Task: estimate the DFT (r2SCAN) result for PbLuCuSe2S (No. 62).
Answer: ε(0) 19.9

Q: What does DFT (r2SCAN) give for kyawthuite (BiSbO4) (C2/c)?
A: The ε(0) is 19.8.
Experiment gives it a static permittivity of 19.3 (powder, microwave dielectric measurement).

Q: What does DFT (r2SCAN) give for lithium borofluoride (No. 31)?
A: The ε(0) is 5.3.

Q: What does DFT (r2SCAN) give for NiThS2 (No. 156)?
A: The ε(0) is 21.5.

Task: estimate the DFT (r2SCAN) result for YPaPoO6 (No. 63).
Answer: ε(0) 56.8

Q: What does hybrid DFT (HSE06) give for LiNbO3-type magnesium titanium trioxide (No. 161)?
A: The ε(0) is 22.7.
Measurements on MgTiO3 (R-3) find a static permittivity of 16 (microwave circulator material).

Task: estimate the DFT (r2SCAN) result for calcium zirconium borate (No. 148).
Answer: ε(0) 11.5

Task: estimate the DFT (PBEsol) result for UB2O6 (C2/c).
Answer: ε(0) 7.1

Q: What does DFT (LDA) give for dipotassium tetratungstate (No. 168)?
A: The ε(0) is 39.4.

Task: estimate the DFT (r2SCAN) result for germanous chloride (No. 62).
Answer: ε(0) 24.1

Q: What does DFT (PBEsol) give for TlPaO4 (No. 125)?
A: The ε(0) is 56.4.

Q: What does DFT (PBEsol) give for CuTaN2 (P21/m)?
A: The ε(0) is 43.8.

Task: estimate the r2SCAN+rVV10 result for potassium monouranate (No. 139).
Answer: ε(0) 11.4

Task: estimate the r2SCAN+rVV10 result for thorutite (thorium titanate).
Answer: ε(0) 29.2

Task: estimate the DFT (r2SCAN) result for sodium tellurate(IV) (No. 9).
Answer: ε(0) 7.9

Task: estimate the r2SCAN+rVV10 result for LiBiSn2Te4 (C2/m).
Answer: ε(0) 406.3